IrCoGeSi [P21] by PET-OMat-S (machine-learned potential) -> polycrystalline shear modulus in the Voigt-Reuss-Hill approximation 55.91 GPa, Hill Young's modulus E_H 147.6 GPa, Poisson's ratio ν_H in the Hill approximation 0.320, longitudinal wave velocity of the polycrystalline aggregate 4.387 km/s, shear sound speed (polycrystalline) 2.256 km/s, Debye temperature from elastic constants 317.5 K
zinc-blende GaAs [F-43m], (110) surface, 6.0 Å film by r2SCAN -> average nearest-neighbor distance 2.440 Å, slab thickness between the outermost nuclei 4.471 Å, minimum nearest-neighbour distance 2.426 Å
MgCdZnO3 [P3m1], (11-20) surface, 5.0 Å film by vdW-DF-C09 (remark: doubtful: it includes the strain energy of another functional's geometry) -> surface energy per unit area 1.31 J m⁻²
ordered MoSe0.5S1.5 [Cm, no. 8], two-dimensional crystal, 2 layers by PBE+D3(BJ) (remark: doubtful) -> IP 5.30 eV
ordered In0.25Ga0.75N [Cm, no. 8] by SevenNet-0 (machine-learned potential) -> atomic volume 12.8 Å³/atom
ordered WSe1.5Te0.5 [P3m1, no. 156], substitutional Sb impurity at the Te site, 1 in 4 by PBE+D3(BJ) (remark: doubtful: the moment doesn't fit the electron count, so bands are partly filled on this k-mesh) -> calculated widest DOS gap near the Fermi level E_F 0.663 eV, calculated gap between the highest occupied and lowest unoccupied levels 0.000 eV
vanadium tantalum niobium carbide (VTaNbC3) [P-1, no. 2], neutral Nb-on-Ta antisite, 24-atom cell by PBEsol -> density of electronic states g(E) within roughly 0.4 eV on either side of the Fermi level 0.399 states/eV per atom
C54-TiSi2, under +1% of biaxial strain in the (001) plane by PBE -> unit cell dimension a 4.854 Å, length of lattice vector b 8.350 Å, unit-cell parameter c 8.543 Å [lab value: TiSi2 (Fddd): a = 4.8, b = 8.27, c = 8.55 Å (quoted from Rosenkranz and Frommeyer, on the paper's own axes)]
CoPd3 [Pm-3m] by PET-OMat-S (machine-learned potential) -> atomic volume 14.4 Å³/atom
Mg5Pb [P-62m], (10-10) surface, 9.6 Å film by PET-MAD-S 1.6 (machine-learned potential) -> surface energy per unit area 0.77 J m⁻²
In3Al3Se4Te2, two-dimensional crystal by r2SCAN (remark: doubtful) -> IP 5.59 eV
Sr2N [R-3m], (11-20) surface, 9.5 Å film by PBE -> density of electronic states g(E) within roughly 0.2 eV on either side of the Fermi level 0.373 states/eV per atom
BiSbSeTe2, two-dimensional crystal by PBE -> unit cell dimension a 4.281 Å, length of lattice vector b 7.428 Å, average nearest-neighbor distance 3.023 Å, thickness between the outermost atoms 7.231 Å, mean Bi–neighbor distance (6 nearest neighbors) 3.080 Å
CdSn2O3 [C2/m], Cl substituting for O (next to 1 Cd and 3 Sn), 1 in 18 by PBEsol+D3(BJ) (remark: doubtful: it includes the strain energy of another functional's geometry) -> substitution energy 2.00 eV
ordered Hf0.75Zr0.25N [Pm-3m, no. 221] by r2SCAN+rVV10 -> density of electronic states g(E) within roughly 0.4 eV on either side of the Fermi level 0.299 states/eV per atom
ordered GaSe0.5S0.5 [P3m1, no. 156] by r2SCAN+D3(BJ) -> unit cell dimension a 3.667 Å, unit-cell parameter c 15.74 Å, density 4.539 g/cm3, average nearest-neighbor distance 2.392 Å, average interlayer distance d 7.869 Å
GaAl2 intermetallic [C2/m, no. 12], (001) slab, 4.7 Å film by PBE -> average nearest-neighbor distance 2.867 Å, slab thickness between the outermost nuclei 2.680 Å, minimum nearest-neighbour distance 2.836 Å
CaCdGeP2 [P6_3mc, no. 186], substitutional Au impurity at the Cd site, 1 in 6 by PW91 (remark: doubtful: it includes the strain energy of another functional's geometry) -> substitution energy 0.39 eV
tin platinum selenide (SnPtSe4) [P2/m, no. 10], two-dimensional crystal, 1 layer by PBEsol -> IP 5.46 eV
lanthanum yttrium aluminum oxide (LaY5Al2O12) [Cm, no. 8] by RPBE -> conduction-band effective mass 0.59 m₀
ordered SnS0.5Se1.5 [P2_1/m, no. 11], two-dimensional crystal, 3 layers by r2SCAN+D3(BJ) (remark: doubtful) -> electron affinity (EA) 5.31 eV
Tl2O [R-3m], sheet, 1 layer by r2SCAN+D4 -> cleavage energy E_cl 0.28 J m⁻²
lanthanum yttrium zirconium oxide (LaY3Zr4O14) [R-3m, no. 166] by LAK (remark: doubtful: it includes the strain energy of another functional's geometry) -> energy of mixing ΔE_mix (reference states: La2Zr2O7 and Y2Zr2O7, both in space group Fd-3m) 3.754 meV atom⁻¹
1T-PtSe2 [P-3m1], sheet, 1 layer by PBEsol -> electron affinity (EA) 4.39 eV